| Crystal | Symmetry | System | Method | Remark | Result | measured |
|---|---|---|---|---|---|---|
| RaSnF6(11-20) | #148 | 7.6 Å film | DFT-r2SCAN | - | electron affinity 3.5 eV | - |
| Co$_{5}$NiAgCu | P2, #3 | - | DFT-PBEsol | - | mean density of states in a window of roughly ±0.4 eV centred on E$_{F}$ 1.164 states/eV per atom; spin polarization near E$_{F}$ -71.63 %; largest atomic spin magnetic moment 1.760 μB | - |
| V$_{4}$ZnAlC$_{2}$ | P$\bar{6}$m2, #187 | - | r2SCAN+D3(BJ) | doubtful: it includes the strain energy of another functional's geometry | formation enthalpy -0.5 eV atom⁻¹ | - |
| (11$\bar{2}$0)-oriented Cs$_{2}$Y$_{2}$S$_{3}$Te surface | P3m1, #156 | d$_{slab}$ = 6.2 Å | HISS+SOC | - | electron affinity 1.6 eV | - |
| Mg$_{14}$MnGa | P$\bar{6}$m2, #187 | - | DFT-r2SCAN | - | a-axis length 6.280 Å; lattice parameter c 10.03 Å | - |
| Cd$_{3}$HgZn$_{2}$Te$_{6}$ | P3m1, #156 | neutral Hg$_{Te}$ center (site 4 of 6), 36 atoms per supercell, pure elements as reference | PET-OMat-S (machine-learned potential) | - | defect formation energy 2.4 eV | - |
| Sn$_{2}$GeS$_{3}$Se$_{3}$ | P3m1, #156 | neutral S$_{Ge}$ center, 36 atoms per supercell | r2SCAN+D3(BJ) | - | mean outward relaxation of the nearest neighbours around the defect 0.037 Å; largest displacement magnitude among host-lattice atoms 0.104 Å | - |
| Mg$_{3}$Zn$_{5}$O$_{8}$ | Pm, #6 | neutral V$_{O}$ center (site 4 of 8), 32 atoms per supercell, pure elements as reference | DFT-PBEsol | - | defect formation energy 3.9 eV | - |
| chalcopyrite ZnSnAs$_{2}$ | - | Mg$_{Zn}$ center, site fraction 1/8 | DFT-r2SCAN | - | substitutional energy -0.5 eV | - |
| Hf$_{3}$TiS$_{4}$Se$_{4}$ | Cm, #8 | 2D form, 2 layers thick | r2SCAN+D3(BJ) | - | conduction-band effective mass 0.52 m_0 | - |
| Mo$_{3}$Zn$_{2}$N | P4$_{1}$32, #213 | O$_{N}$ center, site fraction 1/4 | DFT-PBEsol | doubtful | substitutional energy -0.3 eV | - |
| Mg$_{3}$ZnTe$_{4}$ | Cm, #8 | - | DFT-PBEsol | - | directionally averaged hole effective mass (harmonic mean) 0.415 m_0; maximum phonon frequency at Γ (simulation cell) 281.5 1/cm | - |
| Y$_{2}$IrSi | C2, #5 | Pt$_{Ir}$ center, site fraction 1/7 | DFT (LDA) | - | mean density of states in a window of roughly ±0.4 eV centred on E$_{F}$ 0.752 states/eV per atom | - |
| FeNi$_{7}$ | P$\bar{6}$m2, #187 | Ag$_{Ni}$ center (site 1 of 4), 14.3% Ag substitution | DFT-PBEsol | - | mean density of states in a window of roughly ±0.4 eV centred on E$_{F}$ 1.370 states/eV per atom; spin polarization near E$_{F}$ -64.25 %; M$_{tot}$ per cell 6.249 μB; largest atomic spin magnetic moment 2.510 μB | - |
| (0001)-oriented Rh$_{3}$Pt surface | P6$_{3}$/mmc, #194 | d$_{slab}$ = 6.6 Å | WC | doubtful: it includes the strain energy of another functional's geometry | surface energy 2.1 J/m2 | - |
| MgPbBr$_{4}$ | P2/m, #10 | 2D form, thickness 1 layer | HSE06+D3 | - | valence band maximum below the vacuum level 7.2 eV | - |
| (100)-oriented Ti$_{4}$Co surface | I4/m, #87 | d$_{slab}$ = 7.0 Å | DFT-PBEsol | - | mean density of states in a window of roughly ±0.2 eV centred on E$_{F}$ 1.223 states/eV per atom | - |
| TiAl3-type TaPd$_{3}$ | - | Pb$_{Ta}$ center, site fraction 1/9 | SOGGA11 | doubtful: it includes the strain energy of another functional's geometry | substitutional energy 1.0 eV | - |
| SnNi$_{2}$Se$_{3}$ | P$\bar{3}$m1, #164 | - | DFT-PBEsol | - | mean density of states in a window of roughly ±0.4 eV centred on E$_{F}$ 0.534 states/eV per atom | - |
| Sr2OTe | Cmcm | (110) surface, 16.2 Å film | HISS+SOC | - | valence band maximum below the vacuum level 4.8 eV | - |
| CaMg4Rh | Pmma | neutral O interstitial, 48-atom cell, from the pure elements | DFT-HSE06 | doubtful: it includes the strain energy of another functional's geometry | defect formation energy -4.6 eV | - |
| Mg$_{5}$Pd$_{4}$Sn | P4/mmm, #123 | Ca$_{Mg}$ center (site 3 of 3), site fraction 1/20 | SevenNet-l3i5 (machine-learned potential) | - | substitutional energy -0.2 eV | - |
| Mg$_{3}$YPd$_{4}$ | P4/mmm, #123 | - | SCAN | - | mean density of states in a window of roughly ±0.4 eV centred on E$_{F}$ 0.370 states/eV per atom | - |
| Zn$_{2}$AlNO$_{2}$ | Cmc2$_{1}$, #36 | - | TM | doubtful: it includes the strain energy of another functional's geometry | formation enthalpy -1.5 eV atom⁻¹ | - |
| SnSiGe2C | Cm | - | DFT-PBEsol | - | V/N 19 Å^3/atom | - |
| Ni$_{9}$Zn$_{2}$Sb | P4/mmm, #123 | neutral V$_{Ni}$ center (site 2 of 4), 48 atoms per supercell, pure elements as reference | SOGGA | doubtful: it includes the strain energy of another functional's geometry | defect formation energy 1.6 eV | - |
| SnSi8C | Cm | - | MACE-MPA-0 (machine-learned potential) | - | isotropic shear modulus μ (Hill approximation) 36.22 GPa; VRH Young's modulus 92.68 GPa; ν$_{H}$ 0.279; hardness (Vickers, empirical estimate) 5.470 GPa; isotropic aggregate V$_{P}$ 6.256 km/s; v$_{t}$ (polycrystal) 3.462 km/s | - |
| Sc5Zn4Al | P4/mmm | - | r2SCAN+rVV10 | - | mean density of states in a window of roughly ±0.2 eV centred on E$_{F}$ 0.696 states/eV per atom | - |
| scheelite LuVO$_{4}$ | - | La$_{V}$ center, 25% La substitution | DFT-HSE06 | doubtful | calculated largest energy gap near the Fermi level 2.245 eV | undoped LuVO4 (I41/amd): band gap 3.76 eV (optical absorption) |
| Ca3InO | Pm-3m | Na substituting for Ca, 16.7% Na | DFT-r2SCAN | - | mean density of states in a window of roughly ±0.4 eV centred on E$_{F}$ 0.461 states/eV per atom | - |
| (100)-oriented Ru$_{2}$AlP surface | Cmcm, #63 | d$_{slab}$ = 6.1 Å | DFT-HSE06 | doubtful | mean density of states in a window of roughly ±0.2 eV centred on E$_{F}$ 0.439 states/eV per atom | - |
| MgLa$_{7}$ | Fm$\bar{3}$m, #225 | neutral Mg$_{La}$ center (next to 12 La), Mg-rich case, periodic cell with 32 atoms | DFT (LDA) | doubtful: it includes the strain energy of another functional's geometry | defect formation energy 0.2 eV | - |